Simulation summary

Within PET-OMAD-S (machine-learned potential), chalcopyrite copper gallium diselenide is found to have a G_H of 27.33 GPa, a Young's modulus (Voigt–Reuss–Hill average) of 72.17 GPa, a stiffness matrix element C11 of 88.75 GPa, a stiffness matrix element C12 of 56.19 GPa, a stiffness matrix element C13 of 56.03 GPa and a stiffness matrix element C33 of 88.40 GPa.
In the lab, unstrained InP (F-43m) shows a band gap of 1.3 eV (300 K). Within GW (G0W0@PBE), zinc-blende indium phosphide (-2% uniaxial deformation along [111]) is found to have a calculated band gap of 1.13 eV.
In experiments on Ti2N (P42/mnm), the volume is 12.37 Å³/atom (diffraction). epsilon-dititanium nitride was studied in DFT (PBEsol), where its average volume per atom equals 12.0 Å3/atom.
VTiSi4 (#22) was studied in DFT (PBEsol), where its near-Fermi-level density of states (DOS, window half-width ≈ 0.2 eV) equals 0.327 states/eV per atom, its G_H equals 133.1 GPa, its Young's modulus (Voigt–Reuss–Hill average) equals 316.3 GPa, its isotropically averaged Drude plasma energy equals 3.789 eV, its ρ_0λ averaged over transport directions equals 18.86 10⁻¹⁶ Ω m² and its polycrystalline Poisson's ratio ν (Hill average) equals 0.188.
Within DFT-LDA, TiVC2 (#123) is found to have a heat of formation of -0.73 eV/atom.
TiAlN2 (#123) was studied in DFT (PBEsol), where its Debye temperature Θ_D from the average sound velocity equals 1012 K.
Within DFT (PBE), W2CSi (#25) is found to have a near-Fermi-level density of states (DOS, window half-width ≈ 0.2 eV) of 0.500 states/eV per atom and an avg. Fermi velocity v_F of 3.327 10⁵ m/s.
In the lab, MgB2 (P6/mmm) shows a volume of 9.68 Å³/atom (diffraction). Within DFT (PBE), AlB2-type magnesium diboride is found to have an average volume per atom of 9.6 Å3/atom.
Within DFT-LDA, rutile ruthenium dioxide (uniaxial ε_[110] = +2.25%, ε_⊥ = 0) is found to have a near-Fermi-level density of states (DOS, window half-width ≈ 0.2 eV) of 0.606 states/eV per atom, a strain energy of 8.006 meV per atom and an applied uniaxial stress (σ > 0 for tension) of 11.77 GPa.
GaAl2SbP2 (#156) was studied in r2SCAN+rVV10 (remark: doubtful: the gap is so narrow that the bands may be inverted), where its electron effective mass m* equals 0.14 m₀.
In experiments on ZnTe (F-43m), the band gap is 2.2 eV (sphalerite). ZnTe (F-43m) was studied in DFT (PBEsol), where its calculated direct gap E_g,dir equals 1.267 eV.
HfVN2 (#160) was studied in PET-OMat-S (machine-learned potential), where its bulk modulus B equals 176 GPa.
Experimentally, ZrN (Fm-3m) at ambient pressure has an electron–phonon coupling constant of 0.627 (by McMillan's formula from the critical temperature). Within DFT (PBEsol), rock-salt zirconium nitride (at 4 GPa) is found to have a total EPC strength λ of 0.670 and an electron mean free path at 300 K of 6.434 nm.
Within DFT (PBEsol), Pt2Ga3 (P-3m1) is found to have a ρ_0 × λ (∥ c) of 25.45 10⁻¹⁶ Ω m².
WAlN2 (P3m1) was studied in r2SCAN meta-GGA, where its ρ_calc equals 8.963 g/cm^3, its mean distance to the closest neighbouring atom equals 1.894 angstrom, its a-axis length equals 2.976 angstrom, its c lattice constant equals 5.770 angstrom and its average Al-site bond length (4 nearest neighbors) equals 1.846 angstrom.
As measured, SrS (Fm-3m) has a zone-centre TO phonon of 185 cm⁻¹. rock-salt strontium sulfide (#225) was studied in DFT-LDA (remark: without LO-TO splitting), where its highest Γ-point phonon frequency equals 194 cm⁻¹.
Experimentally, ZnCu (Pm-3m) has a volume of 12.77 Å³/atom (diffraction). ZnCu (#51) was studied in DFT-LDA, where its average volume per atom equals 11.9 Å3/atom.
BeHgS2 (#115) was studied in DFT-LDA (remark: without LO-TO splitting), where its highest Γ-point phonon frequency equals 543 cm⁻¹.
Within SevenNet-0 (machine-learned potential), Hf2CP (#164) (remark: without LO-TO splitting) is found to have a highest Γ-point phonon frequency of 501 cm⁻¹.
Within r2SCAN meta-GGA, LuAu2 (I4/mmm) is found to have an average volume per atom of 19.8 Å3/atom.
Nb2InC (P63/mmc) (on the lattice of Nb2AlC) was studied in DFT (PBEsol), where its intrinsic resistivity at 300 K equals 16.8 uOhm cm.
Mg2SeS (#123) was studied in DFT (PBE), where its average volume per atom equals 19.4 Å3/atom.
LiBGeS4 (#82) was studied in DFT (PBEsol), where its electron effective mass m* equals 1.04 m₀.
Hf2CB (#166) was studied in MACE-MPA-0 (machine-learned potential), where its average volume per atom equals 13.4 Å3/atom.